First-principles data

ZnBe2Se3 (Cc)
functional: G₀W₀@r2SCAN
computed G0W0 band gap used for the scissor correction of the spectrum: 4.14 eV
one-shot GW band gap: 4.14 eV

In2AlN3 (Cmc2_1, #36), gap: G0W0, wavelength: 589, thickness: 500
functional: G₀W₀@r2SCAN
computed G0W0 band gap used for the scissor correction of the spectrum: 2.25 eV

InGa3N4 (Pmn21)
functional: G₀W₀@r2SCAN
computed G0W0 band gap used for the scissor correction of the spectrum: 2.52 eV
one-shot GW band gap: 2.52 eV
experimental value: InGa3N4 (alloy, P63mc): band gap = 2.55 eV (film, 105 nm, 295 K, optical transmission)

SbAsTe3 (C2/m, #12)
functional: G₀W₀@r2SCAN
computed G0W0 band gap used for the scissor correction of the spectrum: 0.42 eV
one-shot GW band gap: 0.42 eV

Ga4GeSb2Se (I-4)
functional: G₀W₀@r2SCAN
computed G0W0 band gap used for the scissor correction of the spectrum: 0.78 eV
one-shot GW band gap: 0.78 eV

α-Ga2O3 (R-3c, #167), gap: G0W0, wavelength: 193, thickness: 500
functional: G₀W₀@r2SCAN
computed G0W0 band gap used for the scissor correction of the spectrum: 5.22 eV
experimental value: band gap = 5.1 eV (α, corundum)

ZnTe (F-43m), gap: G0W0, wavelength: 589, thickness: 100
functional: G₀W₀@r2SCAN
computed G0W0 band gap used for the scissor correction of the spectrum: 2.62 eV
experimental value: band gap = 2.26 eV (cubic, 300 K)

Sr2SbCl (I41/amd)
functional: G₀W₀@r2SCAN
computed G0W0 band gap used for the scissor correction of the spectrum: 2.13 eV
one-shot GW band gap: 2.13 eV